crystal & symmetry & system & theory & remark & result & observed \\
\hline
SnCO$_4$ & No. 82 & (100) surface, 7.3 Å thick film & HSE06@PBE & - & calculated E$_g$^dir 4.277 eV & - \\
WReS$_2$Se$_2$ & No. 6 & - & PBE+D3(BJ) & - & mean atomic volume 18 Å3/atom & - \\
low cristobalite (silica) & - & (001) surface, 8.8 Å thick film & rev-vdW-DF2 & - & ionization energy 8.3 eV & SiO2 (amorphous): ionisation energy 9.4 eV \\
Co$_2$InLi$_3$O$_6$ & No. 12 & - & revPBE & - & G$_{Hill}$ 56.71 GPa; Hill-averaged Young's modulus 145.5 GPa; highest zone-center phonon frequency of the computed cell 539.6 cm^-1; VRH Poisson's ratio 0.283; aggregate compressional wave velocity V$_P$ 6.107 km s⁻¹; S-wave velocity of the polycrystalline material 3.359 km s⁻¹ & - \\
epsilon-Fe2N-type ditungsten carbide & - & neutral C interstitial, supercell of 27 atoms, under carbon-rich conditions & DFT (PBEsol) & - & E$_{form}$ 1.2 eV & - \\
Al$_4$Cu$_5$Ir & No. 12 & - & PET-OMat-S (machine-learned potential) & without LO-TO splitting & ω$_{max}$(Γ) 369 cm^-1 & - \\
Lu2S3 & R-3c & (0001) surface, 9.0 Å film & MACE-MPA-0 (machine-learned potential) & - & surface formation energy 0.3 J/m^2 & - \\
Hf2TiSnO8 & P2 & H substituting for O (site 4 of 4), 1 in 32 & DFT (PBE) & - & length of lattice vector a 5.585 angstrom; lattice constant b 5.586 angstrom; unit cell dimension c 5.958 angstrom; average distance from the impurity site to the 3 nearest atoms 2.184 angstrom; relative variation of the volume per atom 0.504 % & - \\
rutile-type zirconia & No. 136 & (001) surface, 6.5 Å thick film & DFT (PBE) & doubtful: it includes the strain energy of another functional's geometry & surface formation energy 1.4 J/m^2 & ZrO2 (amorphous): mean surface energy 0.7 J/m² (surface enthalpy, derived from calorimetric data) \\
magnetite (iron(II,III) oxide) & No. 227 & - & DFT (PBEsol) & - & length of lattice vector a 8.267 angstrom & a = 8.397 Å (magnetite (spinel)) \\
InGaSe2 & P63mc & - & rSCAN & - & calculated E$_g$^dir 0.810 eV & - \\
GaNaS$_2$ & No. 122 & - & PW91 & - & mean atomic volume 24 Å3/atom & - \\
lithium chloride (LiCl) & - & (10$\bar{1}$0)-oriented film, roughly 14 Å in thickness, outermost Cl sites occupied by F & HSE06@PBE & - & CBM depth below vacuum 1.1 eV & - \\
nickel phosphorus trisulfide (NiPS$_3$) & No. 12 & neutral P vacancy, pure-element reservoirs, 30-atom supercell & rev-vdW-DF2 & - & E$_{form}$ 0.7 eV & - \\
SnMgAs$_2$ & No. 160 & - & PET-OMAD-S (machine-learned potential) & - & ΔE$_f$ -0.2 eV/atom & - \\
Ge$_2$SnSiO$_8$ & No. 1 & - & r2SCAN meta-GGA & doubtful: it includes the strain energy of another functional's geometry & enthalpy of mixing ΔH$_{mix}$ from the C2 end members GeSiO$_4$ and GeSnO$_4$ -4.531 meV per atom & - \\
theta-alumina & - & (100) surface, 11.5 Å thick film & PET-MAD-S 1.6+D3(BJ) (machine-learned potential) & - & surface formation energy 1.0 J/m^2 & Al2O3 (phase not stated): mean surface energy 0.905 J/m² (face) \\
Ga$_3$InAl$_2$As$_6$ & No. 8 & - & r2SCAN meta-GGA & - & average bond length from In to its 4 closest atoms 2.591 angstrom; average bond length from Al to its 4 closest atoms 2.456 angstrom & - \\
IrO2 & - & (100) film, about 11 Å thick, with Se for the outermost O & DFT (PBE) & - & work function φ 4.9 eV & - \\
iridium monosilicide (IrSi) & No. 198 & Ni at the Ir position, 1 out of 16 & DFT (PBE) & - & calculated energy of the lowest unoccupied state relative to the highest occupied state 0.000 eV & - \\
AlInB$_4$N$_6$ & No. 8 & - & MACE-MPA-0 (machine-learned potential) & - & bulk elastic modulus 245 GPa & - \\
akimotoite (magnesium metasilicate) & No. 148 & - & DFT-LDA & - & average electron effective mass 0.41 mₑ & - \\
ZnCd$_2$MgS$_4$ & No. 156 & (11$\bar{2}$0) surface, 6.0 Å thick film & DFT (PBEsol) & - & CBM depth below vacuum 3.7 eV & - \\
ordered Sc$_{0.5}$Al$_{0.5}$N & No. 123 & (110) surface, 4.3 Å thick film & HSEsol & - & ionization energy 4.3 eV & - \\
tetragonal tungsten disilicide & No. 139 & (001) surface, 11.7 Å thick film & DFT (PBE) & doubtful: it includes the strain energy of another functional's geometry & surface formation energy 2.5 J/m^2 & - \\
Sn$_5$MgO$_6$ & No. 25 & 2D slab, 2-layer & PBE+D3(BJ) & - & average electron effective mass 0.60 mₑ & - \\
NiCoSi$_4$ & No. 123 & (101) surface, 6.2 Å thick film & DFT (PBE) & doubtful: it includes the strain energy of another functional's geometry & surface formation energy 1.2 J/m^2 & - \\
MnFe2Co2Ni7 & Pmmm & - & DFT (PBE) & - & DOS within ~0.4 eV of E$_F$ 0.877 states/eV per atom; degree of spin polarisation around E$_F$ -36.39 %; largest local spin magnetic moment μ$_{spin}$ 3.199 μB & - \\
chalcopyrite copper indium diselenide & - & (110) surface, 8.3 Å thick film & PBE+D3(BJ) & - & ionization energy 4.9 eV & CuInSe2 (I-42d): ionisation energy 5.65 eV (single crystal, (011) face, photoelectron spectroscopy) \\
LiZnP & F-43m & - & DFT-LDA & - & calculated maximum gap around the Fermi energy 1.091 eV; calculated energy of the lowest unoccupied state relative to the highest occupied state 1.091 eV & band gap 2.12 eV (95 K) \\
L12 FeNi$_3$ & No. 221 & (111) surface, 6.0 Å thick film & PW91 & - & calculated energy band gap 0.0 eV & - \\
Al$_4$Ni$_3$ & No. 12 & (110) surface, 10.9 Å thick film & DFT (PBEsol) & - & surface formation energy 1.7 J/m^2 & - \\